| Compound | Space group | Case | Method | Calculated least direct gap [eV] | expt. |
|---|---|---|---|---|---|
| AgTaO3 | R3c | - | B3LYP | 4.12 | - |
| calcium fluoride phosphate | P6_3/m, no. 176 | - | r2SCAN+D3 | 6.53 | - |
| hexagonal InGaO3 | P6_3/mmc, no. 194 | - | HSEsol | 3.65 | InGaO3 (β-Ga2O3 type, C2/m): band gap = 3.3 eV (approximate) |
| stannite-type CZTSe | - | - | PBE0 | 1.32 | Cu2ZnSnSe4 (I-4): band gap = 1.0 eV (direct) |
| rhombohedral BiI3 | R-3 | - | HSE06+D3 | 3.04 | smallest direct gap = 1.96 eV (single crystal, spectroscopic ellipsometry) |
| cubic strontium fluoride | Fm-3m, no. 225 | r2SCAN-optimized structure | B3LYP | 9.35 | - |
| NaSc(SeO3)2 | Pnma, no. 62 | r2SCAN-optimized structure | evGW0 | 6.97 | optical gap = 5.5 eV (298 K, UV-vis diffuse reflectance) |
| nickel orthosilicate spinel | - | - | B3LYP | 4.76 | - |